Relaxed structures from a DFT study of diamond (Fd-3m) with Tl on 1.56% of the C sites (2.8×10²¹ cm⁻³); periodic array of neutral dopants, at the undoped r2SCAN lattice

They can include metastable forms, forms that only their symmetry keeps from distorting, and reference structures, such as a clean host or a free molecule. Many lattices were held, and may come from another functional.

A doped cell (63 C and 1 Tl atoms, net moment 1 μB), relaxed in r2SCAN on the undoped crystal's lattice:
64
Lattice="7.1195 0 0 0 7.1195 0 0 0 7.1195" pbc="T T T"
C 3.997 0.45 0.446
C 2.231 2.217 0.446
C 5.784 2.237 0.446
C 4.018 4.004 0.446
C 0.42 0.497 0.492
C 0.476 3.958 0.492
C 2.278 5.759 0.493
C 5.738 5.815 0.492
C 3.114 1.334 1.329
C 4.901 3.12 1.329
C 6.679 4.899 1.34
C 1.336 6.675 1.34
C 6.681 1.37 1.366
C 1.334 3.084 1.366
C 3.151 4.901 1.366
C 4.865 6.673 1.366
C 2.231 0.45 2.213
C 5.784 0.45 2.233
C 0.448 2.227 2.223
C 4.007 2.227 2.222
C 2.231 4.004 2.233
C 5.784 4.004 2.212
C 0.448 5.787 2.222
C 4.007 5.787 2.223
C 4.9 1.334 3.116
C 1.334 1.37 3.079
C 3.114 3.12 3.116
C 6.681 3.084 3.079
C 1.336 4.898 3.105
C 4.864 4.901 3.079
C 3.15 6.673 3.08
C 6.679 6.675 3.105
C 0.475 0.496 3.953
C 4.017 0.45 3.999
C 2.231 2.237 3.999
C 5.784 2.217 3.999
C 0.42 3.957 3.952
C 3.997 4.004 3.999
C 2.276 5.814 3.954
C 5.738 5.759 3.952
C 6.457 4.677 4.671
C 1.558 6.897 4.672
C 6.679 1.344 4.894
C 3.15 1.37 4.896
C 1.336 3.11 4.894
C 4.864 3.084 4.896
C 3.125 4.898 4.894
C 4.89 6.675 4.894
C 2.276 0.496 5.755
C 5.738 0.497 5.81
C 0.448 2.227 5.782
C 4.007 2.227 5.782
C 2.277 3.957 5.81
C 5.738 3.958 5.754
Tl 0.447 5.786 5.783
C 4.007 5.787 5.782
C 1.336 1.344 6.67
C 4.864 1.37 6.668
C 3.151 3.084 6.668
C 6.679 3.11 6.67
C 4.89 4.899 6.67
C 3.125 6.674 6.671
C 1.559 4.677 6.892
C 6.457 6.898 6.892
